Calculated properties

| Formula | Space group | Case | Method | Remark | Result | measured |
|---|---|---|---|---|---|---|
| KAuSe | Cmcm, no. 63 | (010) slab, 16.3 Å thick film | WC | - | ionization potential 4.46 eV | - |
| InNbO3 | - | neutral Nb vacancy in a sheet, 30-atom cell, from the pure elements | GGA-PBEsol | - | formation energy 7.26 eV | - |
| anticotunnite Li2O | - | As-for-O substitution, 1-in-16 replacement | r²SCAN | - | calculated widest gap near the Fermi level 3.906 eV; calculated gap between filled and empty levels 0.831 eV | undoped Li2O (Fm-3m): optical gap = 6.6 eV (optical absorption) |
| CaYRhGa | Amm2, no. 38 | - | GGA-PBEsol | - | lowest optical phonon at the zone centre (negative if imaginary) 103.1 cm⁻¹ | - |
| Mg6STe4Se | C2 | - | PET-OMat-S (machine-learned potential) | - | formation energy -0.95 eV per atom | - |
| La2RuNi3Si4 | P-4m2 | Cu substituting for Ni (4-fold site), 8.33% Cu | vdW-DF3-opt1 | - | density of states within about 0.4 eV of the Fermi level 0.525 states/eV per atom | - |
| CsYHgSe3 | Cmcm | (110) surface, 8.1 Å film | GGA-PBEsol | - | ionization potential 5.27 eV | - |
| SnGe7SeTe7 | P1, no. 1 | neutral Te-site vacancy (site 2 of 7), vs. pure elements, 32 atoms/cell | MACE-MPA-0 (machine-learned potential) | doubtful: a label or description may not fit the structure that was computed | formation energy 1.39 eV | - |
| LaPdNi3B | P6/mmm, no. 191 | neutral La-site vacancy (6-fold site), 36 atoms/cell | GGA-PBEsol | - | density of states within about 0.4 eV of the Fermi level 0.456 states/eV per atom | - |
| K2FeC4O4 | Fddd, no. 70 | neutral C self-interstitial, 44 atoms/cell | r²SCAN | - | largest shift of a host atom 0.609 Å | - |
| Mg3Zr | P4/mmm, no. 123 | neutral Kr interstitial, 48-atom supercell, Zr-rich conditions | r²SCAN | - | formation energy 6.50 eV | - |
| MoNi2 | I4/mmm, no. 139 | (001) slab, 16.1 Å thick film | LDA | doubtful: it includes the strain energy of another functional's geometry | surface energy 2.65 J/m² | - |